{"formula": "NbYPb2O6", "sg": "Fm-3m", "xc": "PBE+rVV10L", "remark": "doubtful", "hole mass (harmonic mean over directions) [m_e]": 1.667}
{"formula": "fcc iridium", "sg": "Fm-3m", "xc": "GGA-PBEsol", "elastic constant C44 [GPa]": 285.1, "experiment": "C44 = 256 GPa (single crystal, 300 K)"}
{"formula": "rock-salt potassium bromide", "sg": "Fm-3m", "case": "at 4 GPa", "xc": "PBEsol+D3(BJ)", "computed band gap [eV]": 4.61, "experiment": "KBr (NaCl structure, Fm-3m) at ambient pressure: band gap = 7.5 eV (approximate value)"}
{"formula": "CdSiCS", "sg": "P3m1", "case": "-0.5% uniaxial strain along [0001]", "xc": "r2SCAN meta-GGA", "electron effective mass [m_e]": 0.31}
{"formula": "ZnNiSc", "sg": "Cmcm", "xc": "GGA-PBEsol", "bulk modulus [GPa]": 117}
{"formula": "GaAgSSe", "case": "2D form", "xc": "PBE+D4", "computed band gap [eV]": 0.00}
{"formula": "K2SrNiN6O12", "sg": "Fm-3", "xc": "AM05", "magnetic moment [μB/atom]": 0.09}
{"formula": "Ni3RuGe3Si", "sg": "Pm", "xc": "SevenNet-0 (machine-learned potential)", "remark": "doubtful: it relaxed to a cell whose proportions differ from the given one's by over 8%", "shear modulus (Hill average) [GPa]": 29.55, "Young's modulus (Hill average) [GPa]": 83.07, "Poisson's ratio (Hill average)": 0.406, "longitudinal speed of sound in a polycrystal [km/s]": 4.838, "transverse speed of sound in a polycrystal [km/s]": 1.927, "elastic Debye temperature [K]": 272.0}
{"formula": "Ba4SrO5", "sg": "I4/mmm", "xc": "GGA-PBE", "lattice constant a [Å]": 3.922, "lattice constant c [Å]": 27.73, "density [g/cm³]": 5.584, "mean distance to the nearest neighbour [Å]": 2.684}
{"formula": "LiAlTe2", "sg": "I-42d", "xc": "PW91", "computed band gap [eV]": 2.37}
{"formula": "Mo2S2TeSe", "sg": "P3m1", "case": "uniaxial [11-20] strain of +1%", "xc": "rev-vdW-DF2", "lattice constant a [Å]": 3.293, "lattice constant c [Å]": 25.69, "density [g/cm³]": 6.330, "mean distance to the nearest neighbour [Å]": 2.490, "shortest distance from Te to its first shell of neighbours [Å]": 2.712, "longest distance from Te to its first shell of neighbours [Å]": 2.720}
{"formula": "ZnSnSSe", "sg": "P-6m2", "xc": "rev-vdW-DF2", "computed band gap [eV]": 0.75}
{"formula": "Mg2Zn2SSe3", "sg": "P3m1", "case": "+1% biaxial strain in the (0001) plane", "xc": "GGA-PBEsol", "volume [Å³/atom]": 23.6}
{"formula": "24R-silicon carbide", "sg": "R3m", "case": "uniaxial [1-100] strain of +2.4%", "xc": "PET-OMAD-S+D3(BJ) (machine-learned potential)", "volume [Å³/atom]": 10.3, "experiment": "unstrained SiC (24-layer polytype, R3m): volume = 10.37 Å³/atom (diffraction)"}
{"formula": "NbMo2N3", "sg": "P-6", "case": "fixed Ta2NbN3 cell", "xc": "WC", "computed band gap [eV]": 0.00}
{"formula": "InFeO3", "sg": "P63/mmc", "case": "+3.6% shear strain between [0001] and [11-20]", "xc": "PET-OMat-S (machine-learned potential)", "energy relative to the unstrained cell [meV/atom]": 3.937, "shear stress [GPa]": 2.861}
{"formula": "Ge2SSe3", "sg": "C2", "xc": "GGA-PBEsol", "formation energy [eV/atom]": -0.25}
{"formula": "GeTiO4", "sg": "P-6m2", "xc": "LDA+U", "volume [Å³/atom]": 22.7}
{"formula": "B20 manganese monosilicide", "xc": "DFT-LDA", "density of states within about 0.2 eV of the Fermi level [states/eV per atom]": 0.654, "spin polarisation near the Fermi level [%]": -42.58, "largest spin moment on one atom [μB]": 1.067, "experiment": "ordered moment = 0.4 μB (cubic B20, for Mn, 0 K)"}
{"formula": "NiCoBi2O6", "sg": "C2/c", "xc": "PBE+U", "magnetic moment [μB/atom]": 0.30}
{"formula": "Al2FeLa3O9", "sg": "P4/mmm", "case": "(001)-plane biaxial strain: -1.2%", "xc": "GGA-PBEsol", "magnetic moment [μB/atom]": 0.16}
{"formula": "AlCd3Au3As", "sg": "Pmm2", "case": "fixed Pt3Cd3AlAs cell", "xc": "GGA-PBE", "density of states within about 0.2 eV of the Fermi level [states/eV per atom]": 0.277}
{"formula": "TiSnSi2O8", "sg": "I-4m2", "xc": "mBJ", "electron effective mass [m_e]": 5.66}
{"formula": "SbBiO4", "sg": "Cmcm", "xc": "PET-MAD-S 1.6 (machine-learned potential)", "remark": "without LO-TO splitting", "highest zone-center phonon [cm-1]": 942, "experiment": "SbBiO4 (C2/c): highest zone-centre phonon = 783 cm⁻¹ (powder, Raman)"}
{"formula": "SnZn2SiO6", "sg": "R3", "case": "(0001)-plane biaxial strain: +2.4%", "xc": "PW91", "electron effective mass [m_e]": 0.24}
{"formula": "tin", "sg": "R-3m", "xc": "r2SCAN meta-GGA", "remark": "doubtful", "mean Fermi velocity [10⁵ m/s]": 14.49}
{"formula": "Be3CdO4", "sg": "Amm2", "xc": "GGA-PBE", "formation energy [eV/atom]": -2.05}
{"formula": "GaAlSc2O6", "sg": "R3", "case": "(0001)-plane biaxial strain: +2.4%", "xc": "SevenNet-l3i5 (machine-learned potential)", "volume [Å³/atom]": 10.8}
{"formula": "TiFe2BaO6", "sg": "R3", "xc": "GGA-PBEsol", "remark": "doubtful", "electron effective mass [m_e]": 4.96}
{"formula": "SnTi2Pb3O9", "sg": "Pm", "case": "uniaxial [010] strain of +0.8%", "xc": "GGA-PBE", "energy relative to the unstrained cell [meV/atom]": 0.316, "uniaxial stress, positive in tension [GPa]": 0.864}
{"formula": "Zn3MgO4", "sg": "P3m1", "case": "(11-20)-plane biaxial strain: -3.6%, cell clamped out of plane", "xc": "AM05", "computed smallest direct gap [eV]": 1.362, "experiment": "Mg0.25Zn0.75O (alloy, wurtzite, P63mc): band gap = 3.8 eV (film, 300 K, optical absorption)"}
{"formula": "stannous fluoride", "sg": "P41212", "case": "(110)-plane biaxial strain: +2%", "xc": "PBEsol0", "computed band gap [eV]": 4.88}